Simulation summary

At the r²SCAN level, AlTiSi (space group Cmcm, orthorhombic) shows a formation energy of -0.50 eV per atom. According to r²SCAN+rVV10, In2CuKSe4 (space group I-42m, tetragonal) has a formation energy of -0.66 eV per atom. According to r²SCAN, FeB3 (space group P6_3/mmc, hexagonal) has a formation energy of -0.08 eV per atom. According to r²SCAN, Ti3LiO4 (space group C2/m, monoclinic) has a formation energy of -2.75 eV per atom. According to r²SCAN+rVV10, Bi11RuLa16Te4 (space group I4/mmm, tetragonal) has a formation energy of -1.35 eV per atom. At the r²SCAN level, Zn2Pd8Se (space group P4/mmm, tetragonal) shows a formation energy of -0.33 eV per atom. At the r²SCAN level, Bi2Pt5Sc (space group I4/mmm, tetragonal) shows a formation energy of -0.70 eV per atom. At the r²SCAN level, Au2TaTi2N2 (space group R-3m, rhombohedral) shows a formation energy of -1.03 eV per atom. According to r²SCAN, Ir2Os3B (space group P-6m2, hexagonal) has a formation energy of -0.06 eV per atom. According to r²SCAN, Al5Co2Zr (space group I4/mmm, tetragonal) has a formation energy of -0.52 eV per atom. According to r²SCAN+rVV10, AgHIF (space group Cmc21) has a formation energy of -0.95 eV per atom. At the r²SCAN+rVV10 level, Al2Hg3Mg2Li2S9 (space group P1, triclinic) shows a formation energy of -1.06 eV per atom. At the r²SCAN level, BaThSc2OsGeN (space group P4/nmm) shows a formation energy of -0.94 eV per atom. At the r²SCAN+U+rVV10 level, Al6Co2MgO12 (space group I4_1/amd, tetragonal) shows a formation energy of -2.99 eV per atom. At the r²SCAN level, BeY3BS7 (space group P6_3, hexagonal) shows a formation energy of -1.77 eV per atom. At the r²SCAN level, GaScO3 (space group Pna2_1, orthorhombic) shows a formation energy of -2.95 eV per atom. According to r²SCAN, CoNbSi (space group P-62m, hexagonal) has a formation energy of -0.59 eV per atom. At the r²SCAN+rVV10 level, Ga2S3 (space group P-3m1, trigonal) (no spin) shows a formation energy of -0.75 eV per atom. Experimentally, Ga2S3 (Cc) has a formation enthalpy of -516 kJ/mol (298 K, thermochemical tables). At the r²SCAN+U level, FeMn5Ag6F36 (space group P-1, triclinic) shows a formation energy of -2.04 eV per atom. According to r²SCANh, Sr2AgGe3(PO4)6 (space group P1) has a formation energy of -2.31 eV per atom. At the r²SCAN level, Sc3LuO6 (space group R3, rhombohedral) shows a formation energy of -3.81 eV per atom. According to HSE06, Ir2(SO4)3 (space group Ia-3d) has a formation energy of -1.01 eV per atom. At the r²SCAN level, Si5O4N4 (space group Pmc2_1, orthorhombic) shows a formation energy of -2.10 eV per atom. At the r²SCAN+U level, Ni5OF8 (space group Immm, orthorhombic) shows a formation energy of -2.10 eV per atom.